CdCa<sub>2</sub>AsSb (space group Cmc2<sub>1</sub>, no. 36) was studied in r2SCAN, where its cell volume per atom equals 28.0 Å3/atom. CoTa (space group Cmcm, no. 63) was studied in EAM (force field) (remark: doubtful: it relaxed to a cell whose proportions differ from the given one's by over 8%), where its cell volume per atom equals 14.5 Å3/atom. NaLiTeF6 (space group P312) was studied in LDA, where its cell volume per atom equals 12.4 Å3/atom. Within r2SCAN, SrNi3Ge2 (space group P63/mmc) is found to have a cell volume per atom of 16.6 Å3/atom. Al2AsP (space group P4/mmm) was studied in PBEsol, where its cell volume per atom equals 17.0 Å3/atom. Within r2SCAN+D3(BJ), Sb4S2SeTe3 (space group Cm) is found to have a cell volume per atom of 29.0 Å3/atom. Within r2SCAN, AgFrF<sub>5</sub> (space group C2/m, no. 12) is found to have a cell volume per atom of 18.6 Å3/atom. Within PET-OMat-S (machine-learned potential), AgAuIn<sub>3</sub>Ni (space group I4/mmm, no. 139) is found to have a cell volume per atom of 19.7 Å3/atom. AlBiO<sub>3</sub> (space group Pcca, no. 54) was studied in PBEsol, where its cell volume per atom equals 13.2 Å3/atom. NiRhF6 (space group P312) was studied in PBEsol, where its cell volume per atom equals 11.1 Å3/atom. Cd2HgSeTe2 (space group I-4m2) was studied in PBEsol, where its cell volume per atom equals 32.3 Å3/atom. Within SevenNet-0 (machine-learned potential), pseudobrookite-type Ti<sub>2</sub>MgO<sub>5</sub> is found to have a cell volume per atom of 11.7 Å3/atom. As measured, Ti2MgO5 (Cmcm) has a volume of 11.37 Å³/atom (diffraction).